Computed values

We ran r2SCAN on orthorhombic thallium metaphosphate (P212121, orthorhombic) and found that its average volume per atom is 16.2 Å³/atom.
We ran r2SCAN on Zn2Ga3RhO8 (R-3m) and found that its average volume per atom is 10.5 Å³/atom.
We ran HSEsol on trigonal Y3CNS (P3m1, trigonal) and found that its average volume per atom is 17.1 Å³/atom.
We ran r2SCAN on ScAl(BO3)2 (R-3) and found that its average volume per atom is 8.9 Å³/atom.
We ran PBEsol on orthorhombic NbSiB (Cmcm, orthorhombic) and found that its average volume per atom is 11.6 Å³/atom.
When monoclinic tin(IV) pyrophosphate (P21/c, monoclinic) is calculated with HSE06, the average volume per atom is 13.3 Å³/atom. Experimentally, SnP2O7 (Pa-3) has a volume of 14.04 Å³/atom (diffraction).
We ran r2SCAN+rVV10 on orthorhombic Ag3PTe4 (Pmn21, orthorhombic) and found that its average volume per atom is 29.7 Å³/atom.
We ran PBEsol on orthorhombic scandium hafnium nitride Sc3HfN4 (Cmmm, orthorhombic) and found that its average volume per atom is 11.2 Å³/atom.
When tetragonal yttrium zirconium nitride YZr2N3 (P4/mmm, tetragonal) is calculated with r2SCAN, the average volume per atom is 12.8 Å³/atom.
We ran r2SCAN+U on Fe5Ti2WO12 (P1) and found that its average volume per atom is 10.8 Å³/atom.
We ran r2SCAN on monoclinic iron osmium aluminum silicide Fe8Os8Al28Si3 (P2, monoclinic) and found that its average volume per atom is 13.3 Å³/atom.
We ran r2SCAN+rVV10 on orthorhombic HgCdAsBr (Pmma, orthorhombic) and found that its average volume per atom is 30.4 Å³/atom.
When tetragonal lithium gallium telluride (P-4m2, tetragonal) is calculated with r2SCAN+rVV10, the average volume per atom is 29.1 Å³/atom.
When monoclinic calcium molybdenum oxide CaMo5O8 (P21/c, monoclinic) is calculated with r2SCAN, the average volume per atom is 11.5 Å³/atom.
When CsDySb2Te5 (Pnma) is calculated with r2SCAN+rVV10, the average volume per atom is 36.7 Å³/atom.
When tetragonal Ta4ON4 (I4/m, tetragonal) is calculated with r2SCAN, the average volume per atom is 11.1 Å³/atom.
When InAl4As5 (P21) is calculated with r2SCAN+rVV10, the average volume per atom is 23.6 Å³/atom.
We ran r2SCAN on zincblende cadmium sulfide (F-43m, cubic) and found that its average volume per atom is 25.4 Å³/atom. When it is measured, the volume is 24.81 Å³/atom (diffraction).
When tetragonal iron selenide Fe3Se (P4/nmm, tetragonal) is calculated with r2SCAN, the average volume per atom is 15.9 Å³/atom.
When rhombohedral ordered In0.5Ga0.5Te (R3m, rhombohedral) is calculated with r2SCAN, the average volume per atom is 34.6 Å³/atom.
When trigonal lithium yttrium zirconium nitride Li4Y2Zr3N7 (P-3m1, trigonal) is calculated with r2SCAN, the average volume per atom is 11.4 Å³/atom.
We ran r2SCAN on half-Heusler NbRuSb (F-43m) and found that its average volume per atom is 19.5 Å³/atom.
When orthorhombic KBa2SrPOTe (Imm2, orthorhombic) is calculated with r2SCAN+rVV10, the average volume per atom is 32.2 Å³/atom.
When monoclinic InSb2S4Cl (C2/m, monoclinic) is calculated with r2SCAN+rVV10, the average volume per atom is 22.9 Å³/atom.
We ran r2SCAN on monoclinic Na2CaTa2Nb2O8 (P2/m, monoclinic) and found that its average volume per atom is 11.6 Å³/atom.
We ran r2SCAN on cubic yttrium bismuth oxide Y5Bi3O12 (Im-3m, cubic) and found that its average volume per atom is 15.8 Å³/atom.
When Cd2Sn2AsP3 (C2) is calculated with r2SCAN+rVV10, the average volume per atom is 25.9 Å³/atom.
We ran r2SCAN+rVV10 on monoclinic Ba2WO4(O2) (P21/c, monoclinic) and found that its average volume per atom is 15.9 Å³/atom.
When Cu3AsS3 (P213) is calculated with r2SCAN, the average volume per atom is 19.3 Å³/atom.
When monoclinic Zn2SiS2 (Cm, monoclinic) is calculated with r2SCAN, the average volume per atom is 19.7 Å³/atom.
When tetragonal GaGeNbO6 (P42nm, tetragonal) is calculated with HSE06, the average volume per atom is 10.3 Å³/atom.
We ran r2SCAN on beta-Ga2O3 (C2/m) and found that its average volume per atom is 10.5 Å³/atom. In the lab, it shows a volume of 10.44 Å³/atom (273 K, diffraction).